| Formula | Symmetry | Case | Functional | Remark | Highest-frequency Γ mode without LO–TO splitting [cm⁻¹] | observed |
|---|---|---|---|---|---|---|
| RbMgSbCl₆ | P312 | - | GGA-PBEsol | without LO-TO splitting | 294 | - |
| CoPt₈ | I4/mmm | under biaxial strain of +0.75% in the (001) plane | r²SCAN | without LO-TO splitting | 184 | - |
| Mg₂Ga₃AlO₈ | R3m | under biaxial strain of -2.25% in the (0001) plane | r²SCAN | without LO-TO splitting | 767 | - |
| Fe₆Co₄NiPt | C2/m | - | GGA-PBEsol | without LO-TO splitting | 310 | - |
| PbGeTe₄ | I422 | - | GGA-PBEsol | without LO-TO splitting | 164 | - |
| InSn | P4/mmm | - | GGA-PBEsol | without LO-TO splitting | 96 | - |
| Ca₂OTe | P4/nmm | - | r²SCAN | without LO-TO splitting | 421 | - |
| WPt₃In₂ | P4/mmm | in the WNi₃In₂ lattice | GGA-PBEsol | without LO-TO splitting | 241 | - |
| Ca₂HfZrSbP₃ | Pm | under biaxial strain of -0.5% in the (001) plane | GGA-PBEsol | without LO-TO splitting | 322 | - |
| Ba₃Au₂Cu₂As₄ | P3̄m1 | - | MACE-MPA-0 (machine-learned potential) | without LO-TO splitting | 192 | - |
| skippenite (Bi₂Se₂Te) | - | under biaxial strain of +1.5% in the (0001) plane | PET-OMat-S+D3(BJ) (machine-learned potential) | without LO-TO splitting | 156 | unstrained Bi2Se2Te (rhombohedral tetradymite-type, R-3m): highest zone-centre phonon = 159 cm⁻¹ (300 K, polarised micro-Raman) |
| Ag₁₀InSn | C2/m | ε_biax = +3% in the (001) plane, all other strains zero | GGA-PBEsol | without LO-TO splitting | 144 | - |
| Mg₄RhCu | I422 | - | HSE | without LO-TO splitting | 283 | - |
| tetragonal zircon BiVO4 | I41/amd | +0.75% biaxial strain in the (001) plane | HISS | without LO-TO splitting | 931 | unstrained BiVO4 (I41/amd): highest zone-centre phonon = 858 cm⁻¹ (Raman) |
| CaCo₂SiGa | I4mm | - | MACE-MPA-0 (machine-learned potential) | without LO-TO splitting | 322 | - |
| Y₃AsTe₂ | P3̄m1 | under biaxial strain of +1.5% in the (0001) plane | PET-OMat-S (machine-learned potential) | without LO-TO splitting | 196 | - |
| Ge6SiC | P3m1 | - | GGA-PBEsol | without LO-TO splitting | 629 | - |
| K₂SrSnS₄ | I4̄2m | - | SevenNet-0+D3(BJ) (machine-learned potential) | without LO-TO splitting | 316 | - |
| HfZrB4 | P6/mmm | - | GGA-PBEsol | without LO-TO splitting | 810 | - |
| Sn₂Au₄SbBi | I4/mmm | - | PET-MAD-S 1.6 (machine-learned potential) | without LO-TO splitting | 128 | - |
| CZTS (Cu₂ZnSnS₄) | I4̄ | - | GGA-PBEsol | without LO-TO splitting | 339 | highest zone-centre phonon = 352 cm⁻¹ (single crystal, polarised Raman scattering) |
| Au3InSb2 | I4/mmm | - | rev-vdW-DF2 | without LO-TO splitting | 138 | - |
| Mg₇S₃SeTe₃ | R3m | - | r²SCAN | without LO-TO splitting | 389 | - |
| Ga₂Al₂P₃As | P3m1 | in the Ga₂Al₂P₃Sb lattice | GFN1-xTB (tight binding) | without LO-TO splitting | 366 | - |